{"formula": "ZrHf3P3O", "sg": "Imma", "xc": "MACE-MPA-0 (machine-learned potential)", "mean atomic volume [Å³ per atom]": 16.5}
{"formula": "CuNi2Ti", "sg": "P4/mmm", "xc": "PBEsol", "mean atomic volume [Å³ per atom]": 11.9}
{"formula": "Al3Ir", "sg": "Cmcm", "xc": "r2SCAN", "mean atomic volume [Å³ per atom]": 14.9}
{"formula": "CaHI", "sg": "P4/nmm", "xc": "r2SCAN+D3(BJ)", "mean atomic volume [Å³ per atom]": 23.4, "experiment": "volume = 24.70 Å³/atom (diffraction)"}
{"formula": "Zn3MgCd2O6", "sg": "Cm", "xc": "PBEsol", "mean atomic volume [Å³ per atom]": 13.1}
{"formula": "SnInZr", "sg": "Cmcm", "xc": "MACE-MPA-0 (machine-learned potential)", "mean atomic volume [Å³ per atom]": 22.9}
{"formula": "Zn2Ag4Ca", "sg": "I4/mmm", "xc": "r2SCAN+rVV10", "mean atomic volume [Å³ per atom]": 18.0}
{"formula": "NaLuSe2", "sg": "R-3m", "xc": "PBEsol", "mean atomic volume [Å³ per atom]": 24.0}
{"formula": "Sn2Pb3SSe4", "sg": "I4/mmm", "xc": "r2SCAN+rVV10", "mean atomic volume [Å³ per atom]": 27.5}
{"formula": "Au3Mg5", "sg": "I4/mcm", "xc": "EAM (force field)", "mean atomic volume [Å³ per atom]": 20.3}
{"formula": "ZnHgCd2Te4", "sg": "P1", "xc": "vdW-DF3-opt1", "mean atomic volume [Å³ per atom]": 33.1}
{"formula": "In3AlRh2Ir2Fe4Hf4", "sg": "Fmm2", "xc": "PET-OMat-S (machine-learned potential)", "mean atomic volume [Å³ per atom]": 15.8}